LDA gives an ultrathin sheet of 1T-PtSe$_2$ (2-layer) a calculated smallest direct gap of 0.733 eV.
PBE predicts that TaWO$_4$(1 0 0) (#65) (film thickness 10.5 Å) (remark: doubtful: it includes the strain energy of another functional's geometry) has a surface energy of 1.49 J/m2.
PBE predicts that Sn$_7$S$_2$Se$_5$(1 1 0) (#12) (film thickness 8.1 Å) has an electron affinity of 4.06 eV.
HSE06@PBE gives GeS$_2$ (#137) a calculated band gap of 2.11 eV. Measurements on GeS2 (amorphous) find an optical gap of 3.07 eV (298 K, Tauc gap).
PBEsol predicts that $\mathrm{Al_{Si}}$ (next to 4 Pd, 4 Si and 3 Ti) in TiPdSi$_2$ (#31) (1 out of 16) (remark: doubtful: the average over energy may be far from the value at the Fermi level itself, and can even change the other way) has a density of states within about 0.4 eV of the Fermi level of 0.440 states/eV per atom.
PW91 predicts that Mg2La12InPb (P1) has a calculated band gap of 0.00 eV.
PBE predicts that AuBe5-type ZrNi5 (F-43m) (remark: doubtful) has a density of states within about 0.4 eV of the Fermi level of 1.135 states/eV per atom and a spin polarisation near the Fermi level of -19.45 %.
PBEsol gives γ-Ba$_4$Ta$_2$O$_9$ (#176) a lattice constant a of 6.063 Å and a lattice constant c of 16.50 Å. As measured, it has a = 6.189, c = 16.128 Å (diffraction).
PBEsol+D3(BJ) predicts that Ga$_2$Al$_2$Sb$_3$As (#42) (remark: doubtful: it includes the strain energy of another functional's geometry) has an energy of mixing from GaAlAs2 and GaAlSb2 in the P-4m2 structure of 11.94 meV/atom.
PET-OMat-S (machine-learned potential) predicts that rock salt AgCl(0 0 1) (#225) (film thickness 16.9 Å) has a surface energy of 0.11 J/m2.
r2SCAN gives WMoO6 (Pmn21) (remark: doubtful: it includes the strain energy of another functional's geometry) a formation energy of -2.15 eV/atom.
HSE06 predicts that Cs$_2$PtH$_3$F$_3$(1 1 0) (#42) (film thickness 6.2 Å) has an electron affinity of 2.18 eV.